Simulation summary

ScTiCo2 (space group Fm-3m); GGA-PBEsol; cell volume per atom 13.5 Å³/atom
Ba₂ThAg₂Se₅ (space group C2/m); r²SCAN; cell volume per atom 29.2 Å³/atom
Hg₃Cd₃Se₂Te₄ (space group Pmm2); PET-MAD-S 1.6 (machine-learned potential); cell volume per atom 33.2 Å³/atom
HfPdNiAl (space group P6₃mc); r2SCAN+rVV10; cell volume per atom 15.4 Å³/atom
BaGa (space group I4/mmm); SevenNet-0 (machine-learned potential); cell volume per atom 33.0 Å³/atom
MnNi3Sn8 (space group P422); r²SCAN; cell volume per atom 19.4 Å³/atom
Ti3Sb (space group Pm-3m); PET-OMAD-S (machine-learned potential); cell volume per atom 17.2 Å³/atom [experiment: Ti3Sb (Pm-3n): volume 17.76 Å³/atom (diffraction)]
Cd3Se2Te (space group Imm2); HSE; cell volume per atom 31.0 Å³/atom
CoGa2 (space group Fddd); GGA-PBEsol; cell volume per atom 13.7 Å³/atom
TiTa₂Mo₅ (space group I4/mmm); r²SCAN; cell volume per atom 16.2 Å³/atom
BaSr₂V₂O₈ (space group R3m); r²SCAN; cell volume per atom 14.8 Å³/atom
titania-II; CHGNet 0.3.0 (machine-learned potential); cell volume per atom 10.6 Å³/atom [experiment: TiO2 (P42/mnm): volume 10.38 Å³/atom (diffraction)]